{"formula": "NbMoPt2", "sg": "Pmm2, no. 25", "xc": "DFT (PBEsol)", "E_form [eV/atom]": -0.5}
{"formula": "Ga7P3Sb4", "sg": "R3m, no. 160", "xc": "DFT (PBEsol)", "length of lattice vector a [Å]": 4.124, "c-axis lattice parameter [Å]": 70.80, "D_calc [g/cm^3]": 5.103, "avg. NN distance r_NN [Å]": 2.468}
{"formula": "Pb2CGe", "sg": "Pm, no. 6", "xc": "PET-OMat-S (machine-learned potential)", "E_form [eV/atom]": 0.6}
{"formula": "InGaPAs", "sg": "R3m, no. 160", "case": "uniaxially strained by +0.75% along [0001]", "xc": "PET-OMat-S (machine-learned potential)", "remark": "without LO-TO splitting", "highest optical phonon frequency at Γ [cm^-1]": 301}
{"formula": "In6PAs5", "sg": "Cm", "case": "-3% biaxial strain in the (100) plane", "xc": "r2SCAN meta-GGA", "energy relative to the unstrained structure [meV atom⁻¹]": 13.70, "mean in-plane normal stress in the tension-positive convention [GPa]": -2.693}
{"formula": "Ti3SiO8", "sg": "P2/m, no. 10", "case": "biaxially strained by -3.6% in the (001) plane", "xc": "PET-OMat-S (machine-learned potential)", "energy relative to the unstrained structure [meV atom⁻¹]": 28.73, "mean in-plane normal stress in the tension-positive convention [GPa]": -12.81}
{"formula": "SnHgSeTe", "sg": "Pm, no. 6", "case": "biaxially strained by -1.6% in the (100) plane", "xc": "rVV10", "energy relative to the unstrained structure [meV atom⁻¹]": 2.240, "mean in-plane normal stress in the tension-positive convention [GPa]": -0.750}
{"formula": "rock-salt zinc oxide", "case": "-3% (110) biaxial strain, out-of-plane dimension fixed", "xc": "DFT (PBE)", "remark": "without LO-TO splitting", "highest optical phonon frequency at Γ [cm^-1]": 307, "experiment": "ZnO (P63mc): highest zone-centre phonon 552 cm⁻¹ (the silent B1 mode, at 10 K, by inelastic neutron scattering, on a single crystal)"}
{"formula": "ZnHgS2", "sg": "P3m1, no. 156", "xc": "optB88-vdW", "orientationally averaged effective hole mass (harmonic average) [m0]": 0.169, "VRH shear modulus G [GPa]": 20.00, "polycrystalline Young's modulus (Hill) [GPa]": 54.07, "second-order elastic constant C11 [GPa]": 83.03, "second-order elastic constant C12 [GPa]": 47.46}
{"formula": "Ta2NbP3", "sg": "P-62m", "case": "at 4 GPa", "xc": "rSCAN", "total DOS at the Fermi energy [states/eV per atom]": 0.354}
{"formula": "hcp iridium", "sg": "P63/mmc, no. 194", "xc": "DFT (PBEsol)", "DOS near E_F (about ±0.2 eV) [states/eV per atom]": 1.147}
{"formula": "tetragonal spinel lithium zinc niobate", "xc": "DFT (PBE)", "volume per atom [Å³ per atom]": 11, "experiment": "volume 11.07 Å³/atom (293 K, diffraction)"}
{"formula": "GeSiN2O", "sg": "Cm", "xc": "DFT (PBE)", "length of lattice vector a [Å]": 5.688, "cell parameter along the b axis [Å]": 9.199, "c-axis lattice parameter [Å]": 5.047, "D_calc [g/cm^3]": 3.640, "avg. NN distance r_NN [Å]": 1.730, "β angle of the conventional unit cell [degrees]": 90.52}
{"formula": "InAl3N4", "sg": "P3m1", "case": "-1.2% uniaxial strain along [0001]", "xc": "PET-OMat-S (machine-learned potential)", "min. optical phonon freq. at Γ (imag. as negative) [cm^-1]": 97.84}
{"formula": "Ge3Si7", "sg": "Imm2, no. 44", "case": "biaxially strained by +0.8% in the (001) plane", "xc": "PET-MAD-S 1.6 (machine-learned potential)", "energy relative to the unstrained structure [meV atom⁻¹]": 1.157, "mean in-plane normal stress in the tension-positive convention [GPa]": 1.095}
{"formula": "open-framework silicon (Si24)", "case": "biaxially strained by -0.75% in the (001) plane", "xc": "DFT (PBE)", "remark": "without LO-TO splitting", "highest optical phonon frequency at Γ [cm^-1]": 528, "experiment": "unstrained Si (diamond, Fd-3m): highest zone-centre phonon 521 cm⁻¹ (Raman scattering)"}